Computed values

Within r2SCANh, calcium tantalum oxynitride (CaTaO₂N) (#26) is found to have a formation energy of -2.68 eV/atom. Sr(NO3)2 (Pa-3) was studied in r²SCAN, where its elastic constant C33 equals 48.5 GPa, its elastic constant C44 equals 19.5 GPa and its elastic constant C66 equals 19.5 GPa. In the lab, it shows a C44 of 14.6 GPa (single crystal, 293 K, ultrasonic). ytterbium(III) phosphate (YbPO₄) (#141) was studied in RPBE, where its spin moment of Yb equals 0.78 μB. alpha-gallium monotelluride (on the r2SCAN+rVV10 structure) was studied in G0W0 from HSE06, where its calculated least direct gap equals 2.07 eV. Experimentally, GaTe (C2/m) has a band gap of 1.7 eV (monoclinic). Within r2SCAN+D3, cubic titanium(IV) bromide is found to have a calculated band gap of 2.99 eV. uranium tetraboride (UB₄) (#127) was studied in r2SCAN-L, where its formation energy equals -0.52 eV/atom. In the lab, it shows a formation enthalpy of -245.6 kJ/mol (298 K). Within RPBE, zircon-type erbium vanadate is found to have a lattice constant a of 7.211 Å and a lattice constant c of 6.323 Å. Experiment gives it a = 7.098, c = 6.272 Å (diffraction). Sb2O5 (C2/c) was studied in r2SCAN+D3, where its volume equals 11.4 Å³/atom. Experimentally, it has a volume of 11.37 Å³/atom (diffraction). Within revTPSS, Ba2YGaTe5 (Cmc21) is found to have a calculated band gap of 0.46 eV. In experiments on it, the band gap is 1.08 eV (powder, diffuse reflectance). RbAg2SbS4 (P3221) was studied in HSEsol, where its formation energy equals -0.47 eV/atom. dilithium tetrafluoroberyllate (Li₂BeF₄) (#148) was studied in PBEsol, where its formation energy equals -3.11 eV/atom. When it is measured, the formation enthalpy is -2274 kJ/mol (298 K). fluorite europous fluoride was studied in BEEF-vdW (remark: without LO-TO splitting), where its highest zone-center phonon frequency equals 262 cm-1. samarium orthochromite (SmCrO₃) (#62) was studied in r2SCANh (remark: in its own antiferromagnetic order; 4f moments left out), where its net magnetic moment equals 0.00 μB/atom. Within r²SCAN, GaPd₂ (#62) is found to have a volume of 14.6 Å³/atom. When it is measured, the volume is 14.54 Å³/atom (diffraction). Within r2SCAN+rVV10, NaCl-type uranium(III) nitride is found to have a spin moment of U of 1.50 μB. Experimentally, UN (Fm-3m) has an ordered moment of 0.75 μB (for U). CsCl-type RuSc was studied in rev-vdW-DF2, where its lattice constant a equals 3.186 Å. As measured, it has a = 3.203 Å (CsCl type).